PBEsol gives Ag5Sn (C2) an a-axis lattice constant of 8.792 angstrom, a b-axis lattice constant of 5.049 angstrom, a c lattice constant of 5.612 angstrom, a density ρ of 10.36 g/cm^3, a mean NN distance of 2.896 angstrom and a β (conventional cell) of 122.1 deg.

r2SCAN gives SrZr2Pt2 (I4/mmm) an a-axis lattice constant of 4.688 angstrom, a c lattice constant of 10.83 angstrom, a density ρ of 9.211 g/cm^3 and a mean NN distance of 2.878 angstrom.

When Ni2B (CuAl2 type, I4/mcm) at ambient pressure is measured, a = 4.99, c = 4.244 Å and the density is 7.9 g/cm³. r2SCAN gives Ni2B (I4/mcm) (at 8 GPa) an a-axis lattice constant of 4.888 angstrom, a c lattice constant of 4.167 angstrom, a density ρ of 8.553 g/cm^3 and a mean NN distance of 2.092 angstrom.

r2SCAN gives ordered Mg0.75Zn0.25O (Pm-3m) (-1.5% uniaxial strain along [111]) an a-axis lattice constant of 4.206 angstrom, a density ρ of 4.517 g/cm^3, a mean NN distance of 2.103 angstrom, a minimum distance from Zn to its nearest neighbors of 2.103 angstrom, a distance from zinc to the furthest atom in its first coordination sphere of 2.103 angstrom and an average lateral strain of 0.292 %.

r2SCAN gives Ti2Co3NiAl6 (I4mm) (at 1.5 GPa) an a-axis lattice constant of 3.964 angstrom, a c lattice constant of 19.54 angstrom, a density ρ of 5.336 g/cm^3, a mean NN distance of 2.504 angstrom, a minimum distance from Co to its nearest neighbors of 2.436 angstrom and a distance from cobalt to the furthest atom in its first coordination sphere of 2.458 angstrom.

PBEsol predicts that Sc3CoNi2 (P4/mmm) has an a-axis lattice constant of 3.105 angstrom, a c lattice constant of 9.335 angstrom, a density ρ of 5.743 g/cm^3, a mean NN distance of 2.682 angstrom and an average bond length from Ni to its 8 closest atoms of 2.699 angstrom.

HSE06 predicts that CdAlSbSe (R3m) (-1% biaxial strain in the (0001) plane) has an a-axis lattice constant of 4.308 angstrom, a c lattice constant of 21.38 angstrom, a density ρ of 4.931 g/cm^3, a mean NN distance of 2.548 angstrom, a minimum distance from Al to its nearest neighbors of 2.430 angstrom and a distance from aluminum to the furthest atom in its first coordination sphere of 2.640 angstrom.

r2SCAN gives GaAlAsSb (P3m1) an a-axis lattice constant of 4.181 angstrom, a c lattice constant of 20.52 angstrom, a density ρ of 4.704 g/cm^3 and a mean NN distance of 2.527 angstrom.

r2SCAN predicts that TaMn4Ru (F-43m) (+1% biaxial strain in the (111) plane) has an a-axis lattice constant of 6.656 angstrom, a density ρ of 11.30 g/cm^3, a mean NN distance of 2.450 angstrom, a minimum distance from Mn to its nearest neighbors of 2.308 angstrom, a distance from manganese to the furthest atom in its first coordination sphere of 2.386 angstrom and a lattice strain perpendicular to the (111) planes of -0.803 %.

r2SCAN gives Cu2ZnHfS4 (I-42m) (+0.8% biaxial strain in the (001) plane) an a-axis lattice constant of 5.494 angstrom, a c lattice constant of 10.50 angstrom, a density ρ of 5.231 g/cm^3, a mean NN distance of 2.329 angstrom, a minimum distance from S to its nearest neighbors of 2.312 angstrom and a distance from sulfur to the furthest atom in its first coordination sphere of 2.412 angstrom.

r2SCAN gives ordered Ge0.25Si0.75O2 (Pmmm) an a-axis lattice constant of 2.724 angstrom, a b-axis lattice constant of 5.989 angstrom, a c lattice constant of 6.017 angstrom, a density ρ of 4.819 g/cm^3 and a mean NN distance of 1.781 angstrom.

r2SCAN gives ordered Mg0.25Zn0.75O (Cmmm) (-2.4% uniaxial strain along [100]) an a-axis lattice constant of 5.875 angstrom, a b-axis lattice constant of 8.619 angstrom, a c lattice constant of 3.022 angstrom, a density ρ of 6.173 g/cm^3, a mean NN distance of 2.104 angstrom and a minimum distance from O to its nearest neighbors of 2.093 angstrom.

PBEsol gives ordered Hf0.5Ti0.5Nb3 (Cmmm) an a-axis lattice constant of 6.558 angstrom, a b-axis lattice constant of 9.311 angstrom, a c lattice constant of 4.655 angstrom, a density ρ of 9.159 g/cm^3 and a mean NN distance of 2.825 angstrom.

Measurements on TiGe2 (Fddd) find a = 8.618, b = 5.037, c = 8.796 Å (powder XRD, on the paper's own axes). Measurements on unstrained TiGe2 (TiSi2 type, Fddd) find a density of 6.69 g/cm³ (X-ray). r2SCAN predicts that C54 TiGe2 (Fddd) (-1% biaxial strain in the (001) plane) has an a-axis lattice constant of 4.995 angstrom, a b-axis lattice constant of 8.539 angstrom, a c lattice constant of 8.773 angstrom, a density ρ of 6.857 g/cm^3, a mean NN distance of 2.619 angstrom and a minimum distance from Ge to its nearest neighbors of 2.619 angstrom.

PBEsol predicts that BaMnNiSb2 (F222) has an a-axis lattice constant of 6.329 angstrom, a b-axis lattice constant of 6.331 angstrom, a c lattice constant of 11.60 angstrom, a density ρ of 7.068 g/cm^3, a mean NN distance of 2.768 angstrom and an average bond length from Sb to its 4 closest atoms of 2.569 angstrom.

r2SCAN predicts that In6NP4As (R3) (-2% biaxial strain in the (0001) plane) has an a-axis lattice constant of 6.925 angstrom, a c lattice constant of 20.27 angstrom, a density ρ of 5.335 g/cm^3, a mean NN distance of 2.381 angstrom, a minimum distance from P to its nearest neighbors of 2.489 angstrom and a distance from phosphorus to the furthest atom in its first coordination sphere of 2.566 angstrom.

Measurements on Ag3O (P-31m) find a = 5.318, c = 4.951 Å. r2SCAN predicts that Ag3O (P-31m) has an a-axis lattice constant of 5.323 angstrom, a c lattice constant of 4.969 angstrom, a density ρ of 9.248 g/cm^3 and a mean NN distance of 2.302 angstrom.

r2SCAN predicts that AlB2N3 (I-4m2) (+1% biaxial strain in the (001) plane) has an a-axis lattice constant of 2.740 angstrom, a c lattice constant of 11.82 angstrom, a density ρ of 3.391 g/cm^3, a mean NN distance of 1.657 angstrom, a minimum distance from B to its nearest neighbors of 1.622 angstrom and a distance from boron to the furthest atom in its first coordination sphere of 1.629 angstrom.

r2SCAN predicts that SrCd2GeSi (Fmm2) has an a-axis lattice constant of 6.473 angstrom, a b-axis lattice constant of 6.453 angstrom, a c lattice constant of 11.12 angstrom, a density ρ of 5.909 g/cm^3, a mean NN distance of 2.755 angstrom and an average bond length from Cd to its 4 closest atoms of 2.767 angstrom.

r2SCAN predicts that WPtAg (P4/nmm) (+1.2% biaxial strain in the (001) plane) has an a-axis lattice constant of 2.822 angstrom, a c lattice constant of 12.21 angstrom, a density ρ of 16.63 g/cm^3, a mean NN distance of 2.748 angstrom, a minimum distance from Pt to its nearest neighbors of 2.711 angstrom and a distance from platinum to the furthest atom in its first coordination sphere of 2.925 angstrom.

r2SCAN predicts that ordered In0.4Al0.6N (R-3m) (at 5 GPa) has an a-axis lattice constant of 3.010 angstrom, a c lattice constant of 37.42 angstrom, a density ρ of 6.458 g/cm^3, a mean NN distance of 2.099 angstrom, a minimum distance from N to its nearest neighbors of 2.054 angstrom and a distance from nitrogen to the furthest atom in its first coordination sphere of 2.262 angstrom.

PBEsol predicts that MgZn2S2Se (P3m1) (+0.5% biaxial strain in the (0001) plane) has an a-axis lattice constant of 3.939 angstrom, a c lattice constant of 9.608 angstrom, a density ρ of 3.834 g/cm^3, a mean NN distance of 2.357 angstrom, a minimum distance from Se to its nearest neighbors of 2.433 angstrom and a distance from selenium to the furthest atom in its first coordination sphere of 2.576 angstrom.

HSE06 gives InAl5As3Sb3 (P3m1) (-1.5% biaxial strain in the (11-20) plane) an a-axis lattice constant of 4.203 angstrom, a c lattice constant of 20.49 angstrom, a density ρ of 4.393 g/cm^3, a mean NN distance of 2.527 angstrom, a minimum distance from Sb to its nearest neighbors of 2.603 angstrom and a distance from antimony to the furthest atom in its first coordination sphere of 2.638 angstrom.

PBEsol predicts that Ag2PbBr4 (C2/m) (+1.5% biaxial strain in the (010) plane) has an a-axis lattice constant of 13.62 angstrom, a b-axis lattice constant of 4.421 angstrom, a c lattice constant of 7.575 angstrom, a density ρ of 5.582 g/cm^3, a mean NN distance of 2.660 angstrom and a minimum distance from Pb to its nearest neighbors of 3.012 angstrom.